Simulation summary

compound, symmetry, case, method, remark, result, experiment
In3GaSe4, P3m1, -1% [0001] uniaxial strain, r²SCAN+D3(BJ), -, calculated Eg^dir 0.658 eV, -
Li2CuFeO3, P42/mnm, -, PBE+U, -, maximum local spin moment 4.030 Bohr magnetons, -
Ga4N, P-43m, -, LDA, -, volume per atom 15.7 Å^3/atom, -
wurtzite ZnS, P63mc, +1% biaxial strain in the (0001) plane, PBE, -, unit-cell edge length a 3.885 Å; lattice parameter c 6.272 Å; theoretical density 3.948 g/cm3; average nearest-neighbor distance 2.366 Å; minimum first-shell distance around Zn 2.366 Å; first-shell Zn bond distance (max.) 2.371 Å, "unstrained ZnS (wurtzite 2H, P63mc): a = 3.82, c = 6.26 Å (synthetic), density 4.09 g/cm³ (X-ray density)"
Cs2TlBiF6, Fm-3m, -, PBE, -, E_form -2.46 eV/atom, -
In2PSb, P-4m2, -, LDA, doubtful, Voigt–Reuss–Hill shear modulus 24.71 GPa; Young's modulus E in the Hill approximation 64.67 GPa; C11 91.50 GPa; C12 33.64 GPa; C13 44.03 GPa; C33 81.16 GPa, -
ZrTaF6, I4/mmm, -, PBEsol, -, theoretical density 4.548 g/cm3; average nearest-neighbor distance 2.043 Å; unit-cell edge length a 5.842 Å; lattice parameter c 8.264 Å; average Ta-site bond length (6 nearest neighbors) 2.036 Å, -
NiAuSn8, C222, -, MACE-MPA-0 (machine-learned potential), -, lowest zone-centre optic mode frequency (negative when imaginary) 34.12 cm⁻¹, -
B2 RhAl, Pm-3m, at 10 GPa, r2SCAN, -, unit-cell edge length a 2.936 Å; theoretical density 8.521 g/cm3; average nearest-neighbor distance 2.543 Å; minimum first-shell distance around Rh 2.543 Å; first-shell Rh bond distance (max.) 2.543 Å; relative volume change -4.123 %, "RhAl (CsCl type, Pm-3m) at ambient pressure: a = 2.986 Å; RhAl (Pm-3m) at ambient pressure: density 8.1 g/cm³ (X-ray)"
β-MoGe2, -, +1% biaxial strain parallel to (001), PBEsol, without LO-TO splitting, highest phonon wavenumber at q = 0 (without LO–TO splitting) 268 cm⁻¹, -
NaLiFe2F6, Amm2, +0.5% uniaxial strain along [100], PBEsol, -, net spin moment 0.80 μ_B/atom, -
ZrSiO4, C2, -, PBE, -, calculated Eg 4.85 eV, ZrSiO4 (I41/amd): band gap 7.1 eV (estimate from synchrotron-excited luminescence spectra)
Pb3SnTi2O9, P4/mmm, -, HSE06, -, calculated Eg 2.90 eV, -
Sc4AlN5, I4/mmm, -, SevenNet-0 (machine-learned potential), without LO-TO splitting, highest phonon wavenumber at q = 0 (without LO–TO splitting) 731 cm⁻¹, -
Cd3ZnSe4, Cm, -2% biaxial strain parallel to (010), PBEsol, -, effective mass of electrons 0.07 m0, -
GaAlSb2, Pmc21, -, PBE, -, E_form -0.14 eV/atom, -